{"compound": "HfTiN2", "space_group": "P-6m2", "method": "GGA-PBE", "E_f [eV atom⁻¹]": -1.6}
{"compound": "TiCuS₂", "space_group": "#164", "method": "WC", "E_f [eV atom⁻¹]": -1.1}
{"compound": "NbTaC₂", "space_group": "#123", "method": "r2SCAN+SOC", "E_f [eV atom⁻¹]": -0.7}
{"compound": "zincblende CdS", "method": "r2SCAN+D4", "E_f [eV atom⁻¹]": -0.8, "measured": "formation enthalpy -147.6 kJ/mol (powder, 298 K, oxide melt drop solution calorimetry)"}
{"compound": "NbAlHf₂N₄", "space_group": "#119", "method": "GGA-PBEsol", "E_f [eV atom⁻¹]": -1.5}
{"compound": "pyrite-type OsSe₂", "method": "GGA-PBE", "E_f [eV atom⁻¹]": -0.2, "measured": "formation enthalpy -120.1 kJ/mol (298.15 K)"}
{"compound": "Be₂MgP₂", "space_group": "#164", "method": "GGA-PBEsol", "E_f [eV atom⁻¹]": -0.5}
{"compound": "ZnNaAs", "space_group": "#216", "method": "LAK", "E_f [eV atom⁻¹]": -0.4}
{"compound": "InAgTe₂ chalcopyrite", "method": "DFT-LDA", "E_f [eV atom⁻¹]": -0.2, "measured": "formation enthalpy -0.3187 eV/atom"}
{"compound": "Nb₂VHfN₄", "space_group": "#187", "method": "PET-MAD-S 1.6 (machine-learned potential)", "E_f [eV atom⁻¹]": -1.4}
{"compound": "TaNb3P4", "space_group": "C2", "method": "PET-OMAD-S (machine-learned potential)", "E_f [eV atom⁻¹]": -1.1}
{"compound": "HfWN₂", "space_group": "#187", "method": "PET-OMAD-S (machine-learned potential)", "E_f [eV atom⁻¹]": -1.1}
{"compound": "In₂IrLi", "space_group": "#225", "method": "DFT-LDA", "E_f [eV atom⁻¹]": -0.4}
{"compound": "ZnKP", "space_group": "#194", "method": "r²SCAN", "E_f [eV atom⁻¹]": -0.6}
{"compound": "Al₅WTaTi", "space_group": "#123", "method": "r²SCAN", "E_f [eV atom⁻¹]": -0.3}
{"compound": "Al₂YInN₄", "space_group": "#82", "method": "GGA-PBEsol", "E_f [eV atom⁻¹]": -1.1}
{"compound": "Ga₃AlN₄", "space_group": "#215", "method": "PET-OMat-S (machine-learned potential)", "E_f [eV atom⁻¹]": -0.7}
{"compound": "cubic FeVSb", "method": "r²SCAN", "E_f [eV atom⁻¹]": -0.1}
{"compound": "Al₂TaTi", "space_group": "#123", "method": "r²SCAN", "E_f [eV atom⁻¹]": -0.4}
{"compound": "HfZrN2", "space_group": "P4/nmm", "method": "GGA-PBEsol", "E_f [eV atom⁻¹]": -1.9}
{"compound": "Al2PSb", "space_group": "P3m1", "method": "GGA-PBEsol", "E_f [eV atom⁻¹]": -0.3}
{"compound": "BiSr₂", "space_group": "#139", "method": "GGA-PBEsol", "E_f [eV atom⁻¹]": -0.8}
{"compound": "RuNbWTa", "space_group": "#216", "method": "r²SCAN", "E_f [eV atom⁻¹]": -0.1}
{"compound": "GaB₂N₂P", "space_group": "#119", "method": "r2SCAN+rVV10", "E_f [eV atom⁻¹]": -0.4}